DFT results

Zn7MnIn16O32 in P-43m by r2SCANh -> volume 13 Å³/atom
CaPd5 in P6/mmm, compare: mixture by BEEF-vdW against the same mixture relaxed again -> E(compound) − E(competing-phase mixture) in BEEF-vdW 6 meV/atom
Pd3Ni8As4 in No. 225, Zn at an interstitial site (Zn_i) by DFT-r2SCAN -> insertion voltage for a single Zn atom -1.07 V, ΔV on adding one Zn atom 14.7 Å^3, change in total magnetic moment of the cell on adding one Zn atom 0.00 Bohr magnetons
Ga4HgRh5(001) slab in No. 123 by DFT-r2SCAN -> γ_surf 1.2 J m⁻²
Ga5Sr6N(10-14) slab in No. 167 by RPBE (remark: on (10−14), next to Sr) -> Ea(NH3(g) dissociative adsorption, RPBE) 0.25 eV, DFT-RPBE NH3 dissociation barrier relative to the adsorbed molecule 0.76 eV, transition-state energy ETS for dissociative adsorption of NH3 with the RPBE functional 0.246 eV
La3Pd2Cu3 in Cmcm by DFT-r2SCAN -> calculated band gap Eg 0.0 eV
TiZn8Mg18O27 in No. 166 by DFT-r2SCAN -> volume 10 Å³/atom
Ni4La3Si4(114) slab in No. 71, slab: large by RPBE -> Ead of O using RPBE -1.72 eV
ZrSe2 in No. 164, Mg at an interstitial site (Mg_i) by the study of a defect (r2SCAN+rVV10, against HSE06's band edges) -> defect formation energy for a midgap Fermi level, minimized over the allowed atomic chemical potentials -0.98 eV, interstitial formation energy at mid-gap (elemental reference) -2.52 eV
BaZnBiSb in I4/mmm by r2SCAN+rVV10 -> enthalpy of formation -0.7 eV per atom
Sc16Mg7PbO32 in No. 215 by DFT-r2SCAN -> mean linear thermal expansion coefficient at 300 K within the full quasi-harmonic approximation (r2SCAN) 7.0 ppm/K, percentage of the positive CTE contribution offset by negative-Grüneisen modes at 300 K (r2SCAN) 3 %
LaSrO in No. 12 by r2SCAN+rVV10 -> enthalpy of formation -2.0 eV per atom
MgPb2TeO6 in No. 225 by DD-r2SCANH with spin-orbit coupling -> lowest direct band-to-band transition energy minus band gap in DD-r2SCANH 0.00 eV
scheelite VHoO4 by DFT-r2SCAN (remark: without LO-TO splitting) -> highest Γ-point phonon frequency 849 1/cm; vs expt.: VHoO4 (I41/amd): highest zone-centre phonon 891 cm⁻¹ (Raman)
CsAsSe3 in No. 4 by r2SCAN+rVV10 -> density ρ 4.44 g/cm3, formation energy ΔEcp relative to the most competing phases -8 meV/atom, atomization energy per atom 3.00 eV per atom
GdPtSn in P-62m, (10-11) surface by DFT-r2SCAN -> γ_surf 1.2 J m⁻²